Calculated properties

Compound	Space group	Case	Theory	Remark	Result	measured
fluorite-type SrCl$_{2}$	Fm$\bar{3}$m	(001)-plane biaxial strain: +3%, cell clamped out of plane	PBEsol	-	total energy per atom referenced to zero strain 10.61 meV atom⁻¹; mean in-plane stress σ$_{∥}$ (positive = tensile) 2.486 GPa	-
hexagonal-diamond Ge	P6$_{3}$/mmc	at 3 gigapascals	Tersoff (force field)	-	cell volume per atom 21.8 A^3/atom	Ge (Fd-3m) at ambient pressure: volume = 22.64 Å³/atom (298 K, diffraction)
AlB2-type TiB$_{2}$	P6/mmm	(0001)-plane biaxial strain: -4.5%, cell clamped out of plane	WC	-	density of states within about 0.2 eV of the Fermi energy 0.114 states/eV per atom; total energy per atom referenced to zero strain 86.53 meV atom⁻¹; mean in-plane stress σ$_{∥}$ (positive = tensile) -40.14 GPa	-
Ag	Fm-3m	-	PBE	-	density of states within about 0.2 eV of the Fermi energy 0.271 states/eV per atom; ⟨v$_{F}$⟩ 14.12 10⁵ m/s; Hill shear modulus 28.47 GPa; Young's modulus E in the Hill approximation 77.47 GPa; elastic modulus C$_{11}$ 112.6 GPa; elastic modulus C$_{12}$ 82.46 GPa	shear modulus = 27 GPa (isotropic), Young's modulus = 83 GPa (polycrystal, annealed, commercial purity), C11 = 120 GPa (fcc, single crystal, 298 K), C12 = 89.7 GPa (single crystal, 293 K, isothermal)
InB3N4	P-43m	-	HSE06@PBE	-	calculated band-gap energy 4.69 eV	-
SrGaSiH	P3m1	+1% (0001) biaxial strain	PBEsol	-	B$_{0}$ 52 GPa	-
cadmium dolomite (CdMgC$_{2}$O$_{6}$)	-	-	PET-OMAD-S (machine-learned potential)	-	elastic modulus C$_{44}$ 41.09 GPa; Poisson's ratio (Voigt–Reuss–Hill average) 0.304; longitudinal sound speed in the polycrystalline material 6.417 km s⁻¹; v$_{t}$ (polycrystal) 3.405 km s⁻¹; Debye temperature (elastic) 520.8 K	-
PbSn$_{2}$	Fm$\bar{3}$m	with the lattice vectors of PtSn$_{2}$	PBEsol	-	calculated band-gap energy 0.00 eV	-
ordered Cd$_{0.25}$Zn$_{0.75}$O	P$\bar{4}$3m	-	SevenNet-l3i5 (machine-learned potential)	-	B$_{0}$ 122 GPa	-
BaHgO2	R-3m	-1% biaxial strain in the (0001) plane	PW91	-	calculated band-gap energy 2.40 eV	-
In2NSb	R3m	-	r2SCAN+SOC	doubtful	⟨v$_{F}$⟩ 4.773 10⁵ m/s	-
GaBP$_{2}$	P3m1	-	PBEsol+D3	-	lowest ω$_{opt}$(Γ) (< 0 if imaginary) 106.2 cm^-1	-
Hf2TiC3	P-3m1	-	SevenNet-0 (machine-learned potential)	without LO-TO splitting	maximum zone-center phonon frequency (no LO-TO splitting) 645 cm^-1	-
beta-BeO	-	-	HSE06@PBE	-	calculated minimum direct band gap 9.164 eV	BeO (P63mc): band gap = 10.6 eV
γ-VH$_{2}$	-	-	PBE	-	density of states within about 0.2 eV of the Fermi energy 0.485 states/eV per atom; ⟨v$_{F}$⟩ 3.365 10⁵ m/s	-
Ga2PAs	R-3m	-	GFN1-xTB (tight binding)	-	elastic modulus C$_{44}$ 36.02 GPa; Poisson's ratio (Voigt–Reuss–Hill average) 0.319; longitudinal sound speed in the polycrystalline material 4.630 km s⁻¹; v$_{t}$ (polycrystal) 2.388 km s⁻¹; Debye temperature (elastic) 298.3 K	-